Computed values

Experimentally, Cs2MoO4 (Pnma) has a volume of 23.15 Å³/atom (diffraction). With r2SCAN, we obtain for Cs₂MoO₄ [Fd3̄m] a volume of 23 Å^3/atom.
Calculations on Zr2SnSb3 [P-4m2] with phonons alone in PBEsol, at 300 K yield an electronic mean free path ℓ at T = 300 K of 7.6 nm.
With r2SCAN, we obtain for CsCu₂S₂ [I4/mmm] a formation energy from the elements of -0.7 eV/atom.
Calculations on ordered Mg₂.₅Hg₀.₅Ga₁.₅Al₀.₅ [R3m] with PBE yield a net spin moment of 0.0 μB/atom.